DFT results

| Compound | Symmetry | Case | Functional | Remark | Result | experiment |
|---|---|---|---|---|---|---|
| HfTaN2 | P-6m2 | - | PET-OMat-S (machine-learned potential) | - | energy of formation -1.34 eV/atom | - |
| ordered Hg0.8Zn0.2S | R3m, No. 160 | - | PBE+D3 | - | volume 24.7 Å³/atom | - |
| LaBiSc2O6 | R32 | - | RPBE | - | energy of formation -2.81 eV/atom | - |
| AlIn2PAs2 | I-4m2, No. 119 | - | PBE | - | lowest optical phonon at the zone centre (negative if imaginary) 57.95 cm⁻¹ | - |
| vanadium(IV) sulfide (VS2) | - | sheet, cell parameters taken from MoS2 | PBEsol | doubtful: the smearing may have much effect on the result | largest spin moment on one atom 0.833 μB | - |
| PbGeSSe | Pmc21 | -0.5% biaxial strain in the (010) plane | PBEsol | - | lattice constant a 3.997 Å; lattice constant b 4.188 Å; lattice constant c 11.17 Å; density 6.943 g/cm³; mean distance to the nearest neighbour 2.528 Å; shortest distance from Pb to its first shell of neighbours 2.833 Å | - |
| wurtzite aluminium antimonide | - | -0.5% (11-20) biaxial strain | WC | - | volume 29.4 Å³/atom | unstrained AlSb (F-43m): volume = 28.86 Å³/atom (diffraction) |
| HfCuLi2NaSe4 | P-42m, No. 111 | - | PET-OMat-S (machine-learned potential) | - | volume 26.5 Å³/atom | - |
| ordered ZnSn0.5Ge0.5O3 | R3, No. 146 | - | rigid-ion Morse (force field) | - | volume 10.2 Å³/atom | - |
| Ba2TiPbO6 | Fm-3m | - | PBEsol | - | theoretical band gap 1.50 eV | - |
| zincblende aluminium phosphide | F-43m, No. 216 | - | GW (G0W0@PBE) | - | theoretical band gap 2.44 eV | band gap = 2.43 eV (zincblende, 300 K, indirect) |
| Ni4Zn | R-3m | -1.6% uniaxial strain along [0001] | PBE | - | volume 11.3 Å³/atom | - |
| Ga5NiLu3 | P-62m, No. 189 | - | PBEsol | - | density of states within about 0.2 eV of the Fermi level 0.273 states/eV per atom | - |
| SrNa4Se2F2 | P4/mmm, No. 123 | - | LDA | - | mean electron mass 0.38 m_e | - |
| GeSb2SeTe3 | - | sheet, -1% uniaxial strain along the shortest lattice vector | PBE | - | mean electron mass 0.11 m_e | - |
| Cd2Li2NP | R3m, No. 160 | - | SevenNet-0 (machine-learned potential) | - | bulk modulus 63 GPa | - |